Simulation summary

formula  symmetry  system  functional  remark  E_f [eV per atom]  experiment
Ge5C3  P-43m, No. 215  -  DFT-r2SCAN  -  0.58  -
Ni2CoSi6  Immm, No. 71  -  DFT (LDA)  -  -0.47  -
KCs  P4/mmm, No. 123  -  DFT-PBEsol  -  0.00  -
alpha-cristobalite germanium oxide  -  -  DFT-r2SCAN  -  -1.75  GeO2 (phase not stated): formation enthalpy -580 kJ/mol (298 K)
Sn3SiGeC3  P3m1, No. 156  free-standing 2D crystal, layer count 1  rev-vdW-DF2  -  0.47  -
PbBi2La  P4/mmm, No. 123  -  DFT (LDA)  -  -0.57  -
lanthanum zirconate pyrochlore  -  -  DFT-PBEsol  -  -3.57  formation enthalpy -4102 kJ/mol, or -3.865 eV/atom (powder, 298 K, high-temperature oxide melt drop solution calorimetry)
Al5PAs4  R3m, No. 160  -  DFT-r2SCAN  doubtful: it includes the strain energy of another functional's geometry  -0.65  -
ZnCdMg2O4  P3m1, No. 156  -  SevenNet-l3i5 (machine-learned potential)  -  -1.89  -
PtPdSTe  R3m, No. 160  -  DFT-r2SCAN  doubtful: it includes the strain energy of another functional's geometry  -0.28  -
AlScMgO4  R3m, No. 160  -  DFT-PBE  -  -3.08  -
Ga3P3H2  R3m, No. 160  -  DFT (LDA)  -  -0.25  -
fluorite-type CuAl2  -  -  DFT (LDA)  doubtful: it includes the strain energy of another functional's geometry  -0.22  CuAl2 (θ, I4/mcm): formation enthalpy -40.2 kJ/mol
CdI2-type ferrous bromide  -  free-standing 2D crystal, layer count 1  rev-vdW-DF2  -  -0.58  -
NaCl-type strontium telluride  -  -  SCAN  doubtful: it includes the strain energy of another functional's geometry  -1.96  -
BiYTe3  R3m, No. 160  free-standing 2D crystal, layer count 1  SevenNet-0+D3(BJ) (machine-learned potential)  -  -0.74  -